DFT results

formula  space group  system  experiment  functional  result
BC2N  P2221  -  -  HSE06@PBE  calculated smallest direct gap 3.392 eV
Zn₂PI(112̄0) surface  P3m1, no. 156  6.1 Å film  -  revPBE+D3  E_vac − E_CBM 3.20 eV
CoTe  P63/mmc  (10-10) surface, 13.3 Å film  -  DFT-PBE  density of states within about 0.2 eV of the Fermi energy 0.800 states/eV per atom
iridium telluride IrTe₂  C2/m, no. 12  (010) facet, 4.0 Å film  bulk IrTe2 (C2/m): band gap 0 eV (a metal, no gap)  DFT-PBE  calculated band gap 0.00 eV
wurtzite BeSe(112̄0) surface  -  11.0 Å film  -  rSCAN  E_vac − E_CBM 2.81 eV
indium telluride In₄Te₃  R3̄m, no. 166  (101̄1) facet, 11.1 Å film  -  DFT-PBEsol  surface energy σ 0.36 J/m^2
ZnGaAl  R-3m  (0001) surface, 13.8 Å film  -  PET-OMAD-S (machine-learned potential)  surface energy σ 0.63 J/m^2
niobium molybdenum arsenide NbMoAs₄  C2/m, no. 12  -  -  r²SCAN+rVV10  density of states within about 0.2 eV of the Fermi energy 0.536 states/eV per atom